Simulation summary

orthorhombic Ga5In7Sn3Zr5(051) surface in F222, No. 22 / DFT (LDA) / surface energy 1.20 J/m2
monoclinic Na2O6PaTa in P2_1/c, No. 14 / HSEsol / formation energy -3.01 eV/atom
Gd4Lu2Al9SiO23N in C2 / DFT-HSE06 / theoretical band gap 4.44 eV
trigonal BaMo6N39Ti30 in P-31m, No. 162 / DFT-PBEsol / formation energy -1.64 eV/atom
tetragonal Ba2O6SnZr in P4/mmm, No. 123 / DFT-HSE06 / volume 14.4 Å³/atom
tetragonal S2Ta3Ti in P4/nmm, No. 129 / vdW-DF3-opt2 / volume 16.7 Å³/atom
Al5Si4C4N5 in Cmc21, (010) surface / band alignment (HSE06, as a correction to r2SCAN+rVV10) (remark: from the mean of two faces 1.6 eV apart; about 0.7 eV less on a face of like energy) / limiting barrier from rutile TiO2 by HSE06 -2.84 eV / barrier for holes from rutile TiO2 by HSE06 -2.84 eV
GdLuScH3O3 in Imm2 / DFT-HSE06 / formation energy -2.29 eV/atom
orthorhombic O6Si2Ti in Pbca, No. 61 / DFT-HSE06 / theoretical least direct gap 5.23 eV
C40 MoSi2 / DFT-r2SCAN / formation energy -0.44 eV/atom; vs expt.: MoSi2 (I4/mmm): formation enthalpy -132 kJ/mol (298 K, Knudsen effusion)
orthorhombic O4SSn in Pnma, No. 62 / r2SCAN+rVV10 / hole self-trapping energy 0.80 eV / depth of the self-trapped hole's level 2.47 eV
tetragonal GaNaS4Y4 in I4/m, No. 87 / DFT-PBEsol / bulk modulus 71 GPa
hexagonal Hf4N3Si in P6_3/mmc, No. 194 / DFT-r2SCAN / formation energy -1.53 eV/atom
rhombohedral IrOs3Y2(01-15) surface in R-3m, No. 166 / DFT-r2SCAN / surface energy 2.25 J/m2
monoclinic BiNaS2 in C2/c, No. 15 / r2SCANh / formation energy -0.86 eV/atom
rhombohedral BiCaNaO6W in R3, No. 146 / DFT-HSE06 / theoretical band gap 3.84 eV
monoclinic AlBeCuMgS4 in Pc, No. 7, Ni_Cu defect / the study of a defect (r2SCAN, against HSE06's band edges) / defect's formation energy in mid-gap, under the growth that favours it 0.51 eV
monoclinic CaInNaO4Sr in P2/c, No. 13 / an optimally tuned hybrid (PBE-based, with a spin-orbit correction) / theoretical excess of the least direct gap over the band gap, by the optimally tuned hybrid 0.09 eV
tetragonal AlFO3Sr2(001) surface in P4/nmm, No. 129 / band alignment in G0W0 (on r2SCAN's bands) / ionisation energy by G0W0 at the most stable face 5.16 eV / electron affinity by G0W0 at the most stable face -1.10 eV
monoclinic Ho2O11Te4 in C2/c, No. 15 / DFT-r2SCAN / volume 14.4 Å³/atom; vs expt.: volume 14.39 Å³/atom (diffraction)
full-Heusler Co2FeSi / DFT-r2SCAN / formation energy -0.42 eV/atom; vs expt.: formation enthalpy -154 kJ/mol, or -0.398 eV/atom (powder, 298 K, high-temperature direct synthesis calorimetry)
tetragonal Ba2Nb5O9 in P4/mmm, No. 123 / DFT-r2SCAN / bulk modulus 194 GPa
cubic Al7Cu24Sc(111) surface in Pm-3m, No. 221 / DFT-r2SCAN / surface energy 1.44 J/m2
Hf18C12Te5 in P-31m / DFT-r2SCAN (remark: with most of the surface rearranged) / share of the equilibrium shape on its main form of face 91 % / flatness of the equilibrium shape 22.00 / elongation of the equilibrium shape 1 / sphericity of the equilibrium shape 0.28